Computed values

At the r²SCAN level, Ti3GeN2 in P63/mmc shows an atomic volume of 11.6 Å3/atom.
At the r²SCAN level, Ac7Pt5Tl in Cmcm, #63 shows an atomic volume of 32.9 Å3/atom.
At the r²SCAN level, antifluorite Li2Se in Fm-3m shows an atomic volume of 17.9 Å3/atom. Experiment gives Li2Se (Fm-3m) a volume of 18.05 Å³/atom (diffraction).
At the r2SCAN+rVV10 level, CuCdGaS3 in P-4 shows an atomic volume of 20.4 Å3/atom.